BaGa2Te4 (#66) / r²SCAN+rVV10 / volume 34.9 Å³ per atom
KCr2O4 (#10) / DFT-r2SCAN / volume 13.1 Å³ per atom
Ca2FeO3Br (P4/nmm) / r²SCAN+U / volume 15.8 Å³ per atom
BaGeB2O6 (#1) / DFT-r2SCAN / volume 11.3 Å³ per atom
Na2PdH3 (#123) / DFT-HSE06 / volume 15.9 Å³ per atom
lithium orthogermanate (#114) / DFT-r2SCAN / volume 9.2 Å³ per atom [experiment: Li4GeO4 (Cmcm): volume 9.60 Å³/atom (diffraction)]
In2Ti2O5 (#12) / DFT-HSE06 / volume 16.4 Å³ per atom
Ti2NbCu (#123) / DFT-PBE / volume 16.1 Å³ per atom
Ru2NbSn (#139) / DFT-r2SCAN / volume 16.0 Å³ per atom
MnNiPbBi (P3m1) / r²SCAN+rVV10 / volume 20.9 Å³ per atom
Cs2Bi4OF12 (#216) / r²SCAN+rVV10 / volume 19.6 Å³ per atom
Cu2GaSe2I (#36) / r²SCAN+rVV10 / volume 23.1 Å³ per atom
AgHg2Xe2I5 (#8) / r²SCAN+D4 / volume 46.1 Å³ per atom
uranium oxysulfide (#129) / r²SCAN+rVV10 / volume 16.5 Å³ per atom [experiment: volume 16.43 Å³/atom (100 K, diffraction)]
TiOsZnSn (#216) / DFT-r2SCAN / volume 15.9 Å³ per atom
Cs3NaCoH6 (R-3m) / DFT-r2SCAN / volume 23.6 Å³ per atom